Calculations on orthorhombic In<sub>2</sub>Ga<sub>4</sub>PAs<sub>5</sub> (#25) with GGA-PBEsol (remark: without LO-TO splitting) yield a top zone-centre optical mode of 354 cm^-1.

Calculations on Ti3Pt (Pm-3n) (+1% biaxial strain in the (111) plane) with HSE06 yield a calculated bandgap energy of 0.00 eV. In the lab, unstrained Ti3Pt (Pm-3n) shows a band gap of 0 eV (a metal, no gap).

With HISS+SOC, we obtain for orthorhombic Ir<sub>2</sub>Pt intermetallic (#71) a density of states within about 0.2 eV of the Fermi energy of 0.781 states/eV per atom and a Fermi velocity averaged over the Fermi surface of 5.282 10⁵ m/s.

With LDA, we obtain for AgCuMgSnTe4 (I-4) (+2% uniaxial strain along [001]) a volume of 30.7 Å³ per atom.